First-principles data

1. Sn2SSe (space group R-3m): PET-OMat-S (machine-learned potential) relative total energy (Pmm2 phase taken as zero) -5.90 meV atom⁻¹
2. LaTeCl (space group P4/nmm), -2.4% uniaxial strain along [110]: GGA-PBEsol (remark: without LO-TO splitting) top zone-centre optical mode 257 1/cm
3. CuNiO₂ (space group P4/mmm): r²SCAN (remark: doubtful) electronic density of states near the Fermi level (within about 0.2 eV) 0.782 states/eV per atom, average Fermi velocity 4.309 10⁵ m/s
4. GeSi₂N₄ (space group Pm), +1.6% uniaxial strain along [001]: GGA-PBEsol unit-cell parameter a 7.744 angstrom, cell parameter along the b axis 2.961 angstrom, c 7.890 angstrom, calculated density 3.932 g/cm³, average nearest-neighbor distance 1.758 angstrom, smallest first-neighbour distance of germanium 1.793 angstrom
5. Sc₂Ge₂Se₅ (space group P3̄m1): rVV10 CBM effective mass 0.24 m0
6. Hg₂Sb₂Te₅ (space group P3̄m1), P-3m1 order with 43% unlike pairs: PBE+D3(BJ) (remark: doubtful: it includes the strain energy of another functional's geometry) relative energy vs. the P3̄m1 ordering with 29% heteroatomic pairs 28.80 meV atom⁻¹
7. Ge₃TiO₈ (space group Immm), on the lattice of Ge3SiO8: GLLB-SC calculated minimum vertical band gap 4.240 eV
8. Mg₂ZnO₃ (space group C2/m), C2/m order with 44% unlike pairs: rigid-ion Morse (force field) mean atomic volume 9.4 A^3/atom
9. ZnBi₂SnO₆ (space group Cm): GGA-PBE calculated VBM–CBM gap 1.72 eV
10. InS, sheet, -2.4% uniaxial strain along a shortest lattice vector: r²SCAN CBM effective mass 0.27 m0
11. SnBeS₂ (space group Cm): MACE-MPA-0+D3(BJ) (machine-learned potential) formation energy per atom -0.61 eV/atom
12. TiSSe, nanosheet: PET-OMat-S (machine-learned potential) lowest optical-branch frequency at the BZ center (negative for an imaginary mode) 74.15 1/cm
13. rock-salt sodium chloride (space group Fm3̄m), at 3 GPa: GW (G0W0 from PBE) calculated minimum vertical band gap 8.509 eV; vs measured: NaCl (NaCl structure, Fm-3m) at ambient pressure: band gap 8.5 eV (approximate value)
14. ordered ZnSn₀.₅Ge₀.₅N₂ (space group Pc), -1.5% biaxial strain in the (010) plane: HSE03 calculated minimum vertical band gap 1.754 eV
15. GaAlAsSb (space group P3m1), -1% biaxial strain in the (0001) plane: optB88-vdW mean atomic volume 26.5 A^3/atom
16. Ga3Al3N4P2 (space group Cm), -1.2% biaxial strain in the (001) plane: PET-MAD-S 1.6 (machine-learned potential) mean atomic volume 13.3 A^3/atom
17. KIF₂ (space group R3̄m): PBE+D3(BJ) formation energy per atom -1.92 eV/atom
18. 1T-SnSSe, at 1.5 GPa: GW (G0W0 from LDA) calculated VBM–CBM gap 1.08 eV; vs measured: SnSSe (alloy, P-3m1): band gap 1.59 eV (nanostructure, diffuse reflectance)
19. AlGa₂Sb₃ (space group I4̄m2): r²SCAN CBM effective mass 0.06 m0
20. Ru₅Rh (space group C2/m), +2.4% biaxial strain in the (001) plane: r²SCAN electronic density of states near the Fermi level (within about 0.2 eV) 1.083 states/eV per atom, average in-plane stress (tensile positive) 15.45 GPa
21. TaW2MoS8 (space group P-6m2), +1% biaxial strain in the (0001) plane, other dimensions held: PBE+D3(BJ) average nearest-neighbor distance 2.427 angstrom, smallest first-neighbour distance of tungsten 2.421 angstrom, longest W bond length in the first coordination shell 2.422 angstrom
22. WVSe4 (space group P21/c), spins alternating (001) planes: r2SCAN+rVV10 magnetic moment 0.00 μ_B/atom
23. SnS2, sheet, -0.8% uniaxial strain along a shortest lattice vector: GGA-PBE electron affinity χ 5.27 eV
24. Pb₂F₂ClBr (space group P4mm), +1.5% uniaxial strain along [100]: optB86b-vdW calculated VBM–CBM gap 2.95 eV
25. NbSn₂S₆ (space group P3̄m1): rVV10 mean atomic volume 22.4 A^3/atom
26. Ga4P2SbAs (space group Cm), +2.4% biaxial strain in the (001) plane: PET-OMAD-S (machine-learned potential) strain energy 9.461 meV atom⁻¹, average in-plane stress (tensile positive) 2.714 GPa
27. BaSr₂MgGe₂O₈ (space group P3̄m1), -1.5% biaxial strain in the (0001) plane: GGA-PBE calculated minimum vertical band gap 3.824 eV
28. Mn3Ir3Sn2 (space group P4mm): r²SCAN magnetic moment 1.29 μ_B/atom
29. nickel oxide (NiO) (space group R3̄m): WC C44 99.73 GPa, highest spin magnetic moment among all atomic sites 1.300 μB, Hill-averaged Poisson ratio 0.345, speed of sound (longitudinal, polycrystalline) 6.720 km/s, shear sound speed (polycrystalline) 3.269 km/s, Debye temperature ΘD from the average sound velocity 529.0 K; vs measured: ordered moment 2 μB (rhombohedral, for Ni, neutron diffraction), Poisson's ratio 0.278 (trigonal, single crystal, 296 K, Hill average from single-crystal constants, ultrasonic pulse), longitudinal speed of sound 6.58 km/s (trigonal, single crystal, 296 K, Hill average from single-crystal constants, ultrasonic pulse), transverse speed of sound 3.651 km/s (trigonal, single crystal, 296 K, Hill average from single-crystal constants, ultrasonic pulse), Debye temperature 571.8 K (trigonal, single crystal, 300 K, from elastic constants, ultrasonic pulse)
30. Fe₂NF₂Cl (space group Pmmm): GGA-PBEsol (remark: not the ground state) mean atomic volume 11.7 A^3/atom
31. V₃Si₄As₂ (space group C222): r²SCAN calculated VBM–CBM gap 0.00 eV
32. ZrTa₂W₃C₆ (space group Cm), -1.6% uniaxial strain along [010]: PET-OMat-S (machine-learned potential) mean atomic volume 11.1 A^3/atom